First-principles data

Be2AsN3 in Cmc21 / r²SCANh / theoretical least direct gap: 5.41 eV / density: 4.38 g/cm³ / energy above competing phases: -12 meV/atom
RbRu$_{2}$O$_{5}$F in I-4m2, tetragonal / DFT-r2SCAN / theoretical least direct gap: 0.39 eV
SrCaAg$_{2}$As$_{2}$ in P-3m1, trigonal / DFT-HSE06 / theoretical least direct gap: 0.31 eV / density: 5.75 g/cm³ / energy above competing phases: 21 meV/atom
RbCoO$_{2}$ in P2$_{1}$, monoclinic / r²SCAN+U / theoretical least direct gap: 1.63 eV
rhombohedral BS / DFT-HSE06 / theoretical least direct gap: 4.37 eV
LiThIrSn in F-43m / DFT-HSE06 / theoretical least direct gap: 1.85 eV
NbO$_{2}$F in Amm2, orthorhombic / DFT-HSE06 / theoretical least direct gap: 4.49 eV; vs measured: NbO2F (alloy, Pm-3m): band gap = 3.1 eV (diffuse reflectance)
SbAs$_{3}$S$_{6}$ in P1, triclinic / DFT-HSE06 / theoretical least direct gap: 2.81 eV
Na$_{2}$CuP in Cmcm, orthorhombic / HSEsol / theoretical least direct gap: 1.43 eV / density: 3.03 g/cm³ / energy above competing phases: -40 meV/atom
CuNi(CN)$_{4}$ in Cmcm, orthorhombic / r²SCAN+rVV10 / theoretical least direct gap: 1.20 eV; vs measured: band gap = 2.7 eV (powder, diffuse reflectance edge)
RbCdAs in P-6m2, hexagonal / DFT-HSE06 / theoretical least direct gap: 0.50 eV
Cu$_{2}$SiTe$_{3}$ in Cc, monoclinic / DFT-r2SCAN / theoretical least direct gap: 0.48 eV
Sb2Se3 in I-43d / DFT-HSE06 / theoretical least direct gap: 2.27 eV; vs measured: Sb2Se3 (orthorhombic, Pnma): smallest direct gap = 1.17 eV (298 K)
CaGa$_{2}$Se$_{4}$ in I-4, tetragonal / rev-vdW-DF2 / theoretical least direct gap: 2.04 eV
Lu4Ni3O9 in P-1 / DFT-HSE06 / theoretical least direct gap: 4.59 eV
TlAl$_{3}$Te$_{5}$ in R3m, rhombohedral / DFT-HSE06 / theoretical least direct gap: 1.86 eV